DFT results

Compound; Space group; System; Theory; Remark; Result; experiment
D022 TaAl₃; -; -; GGA-PBEsol; -; volume 15.6 Å³/atom; volume 15.75 Å³/atom (293 K, diffraction)
LaAuSb₂ (lanthanum gold antimonide); P4/nmm, no. 129; -; SCAN; doubtful: it includes the strain energy of another functional's geometry; formation energy -0.88 eV/atom; -
Fe₃NiTi₂O₈ (iron nickel titanium oxide); C2/c, no. 15; -; PBE+U; -; "lattice constant a 10.59 Å; lattice constant b 6.074 Å; lattice constant c 10.60 Å; β of the conventional cell 110.8 °"; -
Cs₂LiCoF₆ (cesium lithium cobalt fluoride); R3̄m, no. 166; under biaxial strain of +2% in the (0001) plane; SevenNet-0 (machine-learned potential); -; "energy relative to the unstrained cell 2.093 meV/atom; mean in-plane stress, positive in tension 1.024 GPa"; -
GeSiO₄; C222₁, no. 20; [001] axis strained by +2%, remaining dimensions unchanged; GGA-PBEsol; -; "lowest optical phonon at the zone centre (negative if imaginary) 62.07 cm⁻¹; mean electronic relative permittivity 2.552; long-wavelength refractive index (mean over directions) 1.597"; -
chalcopyrite AgInSe₂; -; under biaxial strain of -2% in the (001) plane; PET-OMat-S (machine-learned potential); -; "energy relative to the unstrained cell 2.737 meV/atom; mean in-plane stress, positive in tension -0.759 GPa"; -
cubic Na₂S; -; -; MACE-MPA-0+D3(BJ) (machine-learned potential); -; formation energy -1.19 eV/atom; formation enthalpy -364.8 kJ/mol (298 K)
Th₂CeO₆ (thorium cerium oxide); Immm, no. 71; [001] axis strained uniaxially by -0.8%; GGA-PBEsol; -; volume 13.9 Å³/atom; -
B2CoNi; P4/mmm; -; GGA-PBE; -; volume 7.8 Å³/atom; -
Co2PtNiGe8; C2/m; -; PET-OMat-S (machine-learned potential); -; bulk modulus 119 GPa; -
tetragonal YNbO4; I41/a; at 5 GPa; PET-OMat-S (machine-learned potential); -; volume 12.3 Å³/atom; YNbO4 (C2/c) at ambient pressure: volume 12.36 Å³/atom (diffraction)
Re₂SSe₃; P3m1, no. 156; -; r²SCAN; doubtful: it includes the strain energy of another functional's geometry; formation energy -0.14 eV/atom; -
SnSiGe₂; P3m1, no. 156; under biaxial strain of -1% in the (0001) plane; PET-MAD-S 1.6 (machine-learned potential); -; volume 24.7 Å³/atom; -
RbPbBr2I; P4/mmm; -; GGA-PBEsol; -; calculated band gap 1.41 eV; -
shcherbinaite (V₂O₅); -; -; r²SCAN; -; "density 3.385 g/cm³; mean distance to the nearest neighbour 1.687 Å; lattice constant a 3.541 Å; lattice constant b 11.52 Å; lattice constant c 4.374 Å; mean distance from the V site to its 6 nearest neighbours 1.986 Å"; density 3.4 g/cm³ (given as relative density), a = 11.51, c = 4.37 Å (single crystal, on the paper's own axes)
fluorite-type LaH₂; -; -; GGA-PBEsol; -; volume 14.6 Å³/atom; volume 15.17 Å³/atom (diffraction)